formula & symmetry & case & method & remark & result & lab value \\
\hline
rhombohedral TaHfCSi & R3m & - & LAK & - & DOS within ~0.2 eV of E_F 0.626 states/eV per atom; avg. Fermi velocity v_F 4.210 10⁵ m/s & - \\
Co & Fm-3m & - & WC & - & DOS within ~0.2 eV of E_F 1.190 states/eV per atom; avg. Fermi velocity v_F 3.682 10⁵ m/s; spin polarization P close to the Fermi level -73.54 %; maximum local spin moment 1.702 μB & Co (cubic close-packed (fcc), nanocrystalline, Fm-3m): ordered moment = 1.8 μB (film, 21.6 nm, for Co, 300 K, SQUID magnetometry) \\
Al2In2N3As & P3m1 & - & rev-vdW-DF2 & - & DOS within ~0.2 eV of E_F 0.100 states/eV per atom & - \\
monoclinic Rh-Cu-Al compound RhCu2Al & P2/m & same cell size and shape as NiCu2Al & revTPSS & - & DOS within ~0.2 eV of E_F 0.379 states/eV per atom; avg. Fermi velocity v_F 5.689 10⁵ m/s & - \\
orthorhombic hafnium vanadium oxide (HfVO4) & Cmmm & 8 GPa & PBE & - & DOS within ~0.2 eV of E_F 0.519 states/eV per atom; spin polarization P close to the Fermi level 99.99 %; maximum local spin moment 0.991 μB & - \\
hexagonal titanium gallium boride (Ti2GaB) & P63/mmc & - & PBE & - & DOS within ~0.2 eV of E_F 0.656 states/eV per atom & - \\
A15 V3Sn & Pm-3n & - & r2SCAN & - & DOS within ~0.2 eV of E_F 1.296 states/eV per atom & - \\
tetragonal In3PSb2 & I4/mmm & - & PBE & - & DOS within ~0.2 eV of E_F 0.610 states/eV per atom & - \\
rhombohedral Al-W compound AlW3 & R-3m & - & PBEsol & - & DOS within ~0.2 eV of E_F 0.651 states/eV per atom; avg. Fermi velocity v_F 4.660 10⁵ m/s & - \\
ZrTiS2Se2 & Pm & -1.2% biaxial strain in the (100) plane & PBEsol & - & DOS within ~0.2 eV of E_F 0.180 states/eV per atom & - \\
PtAg3 & Pm-3m & - & PBE & doubtful & DOS within ~0.2 eV of E_F 0.293 states/eV per atom & - \\
γ-MoC & P-6m2 & at 6 GPa & LDA & - & DOS within ~0.2 eV of E_F 0.205 states/eV per atom; avg. Fermi velocity v_F 5.848 10⁵ m/s & - \\
hexagonal WNbS2Se2 & P-6m2 & 0.5 GPa & r2SCAN & - & DOS within ~0.2 eV of E_F 0.432 states/eV per atom & - \\
NaWO2 & R-3m & - & LDA (VWN) & - & DOS within ~0.2 eV of E_F 0.219 states/eV per atom; avg. Fermi velocity v_F 7.249 10⁵ m/s & - \\
CSi3 & P3m1 & - & PBE & - & DOS within ~0.2 eV of E_F 0.162 states/eV per atom & - \\
monoclinic Pt2SSe2Te & Pm & - & PBE & - & DOS within ~0.2 eV of E_F 0.258 states/eV per atom & - \\
Pt3Se4S2 & R3 & - & PBE & doubtful & DOS within ~0.2 eV of E_F 0.169 states/eV per atom & - \\
cubic Cu-Au-Bi compound Cu2AuBi & F-43m & - & PBE & doubtful: the k-mesh, or the interpolation on it, may be too coarse & DOS within ~0.2 eV of E_F 0.470 states/eV per atom; avg. Fermi velocity v_F 7.413 10⁵ m/s & - \\
Mn & Fm-3m & - & PBE & - & DOS within ~0.2 eV of E_F 1.418 states/eV per atom; avg. Fermi velocity v_F 4.163 10⁵ m/s & - \\
tetragonal Al-Nb-Ru compound AlNbRu6 & P4/mmm & (001) biaxial strain, ε_∥ = +3.6%, ε_⊥ = 0 & PBEsol & - & DOS within ~0.2 eV of E_F 1.459 states/eV per atom; E(ε) − E(0) 61.48 meV atom⁻¹; average in-plane stress (tensile positive) 18.00 GPa & - \\
C49 TiSi2 & Cmcm & - & PBE & - & DOS within ~0.2 eV of E_F 0.272 states/eV per atom & - \\
KMnP & P4/nmm & -3% biaxial strain in the (001) plane & LDA & not the ground state & DOS within ~0.2 eV of E_F 0.659 states/eV per atom; spin polarization P close to the Fermi level -30.90 %; maximum local spin moment 1.619 μB & unstrained KMnP (P4/nmm): ordered moment = 3.96 μB (powder, for Mn, 12 K, neutron diffraction) \\
Ge2SiC & P-4m2 & -1% biaxial strain in the (100) plane & GFN1-xTB (tight binding) & - & DOS within ~0.2 eV of E_F 0.093 states/eV per atom; E(ε) − E(0) 1.956 meV atom⁻¹; average in-plane stress (tensile positive) -1.742 GPa & - \\
cubic W-Ag compound WAg & Pm-3m & - & PBE & - & DOS within ~0.2 eV of E_F 1.300 states/eV per atom; avg. Fermi velocity v_F 3.638 10⁵ m/s & - \\
L1₀-ordered AuAg & - & - & r2SCAN & - & DOS within ~0.2 eV of E_F 0.278 states/eV per atom; avg. Fermi velocity v_F 12.81 10⁵ m/s & - \\
orthorhombic Ta-Nb-W-Mo compound Ta2NbWMo2 & Cmm2 & - & PBE & - & DOS within ~0.2 eV of E_F 0.689 states/eV per atom & - \\
orthorhombic zinc copper silicide (ZnCuSi2) & Pmn21 & - & rSCAN & - & DOS within ~0.2 eV of E_F 0.340 states/eV per atom & - \\
tetragonal Co-Ni-Pt-Cu compound Co2NiPtCu4 & P4mm & - & LDA (VWN) & - & DOS within ~0.2 eV of E_F 0.777 states/eV per atom; spin polarization P close to the Fermi level -53.78 %; maximum local spin moment 1.663 μB & - \\
Zr2N & P42/mnm & - & PBEsol & - & DOS within ~0.2 eV of E_F 0.501 states/eV per atom & - \\
Ag & C2/m & - & LDA & - & DOS within ~0.2 eV of E_F 0.254 states/eV per atom; avg. Fermi velocity v_F 14.45 10⁵ m/s & - \\
cubic Ir-Co-Ag-Al compound IrCoAgAl & F-43m & same cell size and shape as IrCoNiAl & r2SCAN & - & DOS within ~0.2 eV of E_F 0.619 states/eV per atom; avg. Fermi velocity v_F 4.355 10⁵ m/s; spin polarization P close to the Fermi level -57.60 %; maximum local spin moment 1.496 μB & - \\
monoclinic hafnium titanium nickel silicide (Hf2TiNiSi4) & Pm & shear strain of +1.8% between the [100] and [010] directions & optB88-vdW & - & DOS within ~0.2 eV of E_F 0.567 states/eV per atom & - \\